| compound | symmetry | system | method | remark | result | expt. |
|---|---|---|---|---|---|---|
| chalcopyrite copper aluminum disulfide | - | Pt incorporated on the Al sublattice, 1 of 8 replaced | revM06 | doubtful | net spin moment of the cell 1 μB | - |
| ThPbI₅Br | Cc | - | DFT-PBEsol | - | volume 42.6 Å³/atom | - |
| Ru₃RhAl₄ | I4/mmm | (100) surface, 6.3 Å slab | DFT-PBEsol | - | surface energy 2.52 J/m2 | - |
| Ta₂Fe₃Co | - | film with its surfaces parallel to the (10-10) planes, thickness ≈ 12 Å, indices referred to the ordered cell, Mn substituted for the outermost Fe | HSE03 | - | calculated band gap 0.00 eV | - |
| SnGe5Si2 | I-4 | - | DD-RSH-CAM+SOC | - | calculated widest gap near the Fermi level 0.580 eV; calculated gap between filled and empty levels 0.580 eV | - |
| TaGa₂Al | I4/mmm | - | HSE03 | - | density of states within about 0.2 eV of the Fermi level 0.132 states/eV per atom | - |
| ThSi2-type uranium disilicide | - | (100) surface, 7.7 Å slab | DFT (r2SCAN) | - | density of states within about 0.2 eV of the Fermi level 1.890 states/eV per atom | - |
| Pd₃S₂ | R32 | (10-11) surface, 8.7 Å slab | DFT (r2SCAN) | - | density of states within about 0.2 eV of the Fermi level 0.445 states/eV per atom | - |
| Sr₂MgZn | P4/mmm | (110) surface, 8.2 Å slab | PET-OMat-S (machine-learned potential) | - | surface energy 0.43 J/m2 | - |
| C54 RuAl₂ | - | P incorporated on the Al sublattice, 1 of 32 replaced | DFT-PBEsol | - | calculated widest gap near the Fermi level 0.334 eV; calculated gap between filled and empty levels 0.000 eV | undoped RuAl2 (Fddd): band gap 0.3 eV (polycrystal, 95% dense, Arrhenius fit of resistivity above 500 K) |
| ZrI2 | - | neutral I vacancy (site 1 of 2) in a sheet, 36-atom cell | DFT-PBEsol | - | ionization energy 3.89 eV | - |
| ZrCuGa | P-6m2 | (11-20) surface, 4.1 Å slab | DFT (LDA) | doubtful: it includes the strain energy of another functional's geometry | surface energy 2.18 J/m2 | - |
| Ru₂Co | P-3m1 | - | DFT (r2SCAN) | - | net moment 0.77 μB/atom | - |
| RaZnPF | P4/nmm | (101) surface, 7.6 Å slab | SOGGA | - | ionization energy 4.03 eV | - |
| CaSb₇Te₆ | Cm | pair in the middle configuration | hybrid DFT (HSE06) | doubtful | calculated gap between filled and empty levels 0.000 eV | - |
| AuAg₅Zn₆ | Cmmm | (010) surface, 19.7 Å slab | vdW-DF2 | doubtful | work function 4.90 eV | - |
| AgCdGaTe₃ | Cc | - | PET-OMat-S (machine-learned potential) | - | volume 33.3 Å³/atom | - |
| Zr₄PtZn | C2/m | - | PET-OMAD-S (machine-learned potential) | - | bulk modulus 114 GPa | - |
| NiAgIn₂ | Imm2 | - | DFT (r2SCAN) | - | volume 18.8 Å³/atom | - |
| Ti2MoBi | P4/mmm | neutral Bi vacancy, 32-atom cell, from the pure elements | MACE-MPA-0 (machine-learned potential) | - | defect formation energy 0.80 eV | - |
| YBiSe | P4/nmm | (100) surface, 6.3 Å slab | AM05 | doubtful: it includes the strain energy of another functional's geometry | surface energy 0.74 J/m2 | - |
| Mg2Cd3Se2Te3 | I-4m2 | (100) surface, 6.7 Å film | WC | doubtful: it includes the strain energy of another functional's geometry | surface energy 0.38 J/m2 | - |
| Bi₂OS₂ | P4/nmm | P incorporated on the S sublattice (1-fold site), P doping level: 25% | HSE06+D3(BJ) | - | calculated gap between filled and empty levels 0.000 eV | - |
| Lu₃Sc₃Ru₄Al₂ | I4/mmm | - | OFR2 | doubtful: it includes the strain energy of another functional's geometry | energy of mixing from Sc3Ru2Al and Lu3Ru2Al in the P4/mmm structure 10.55 meV/atom | - |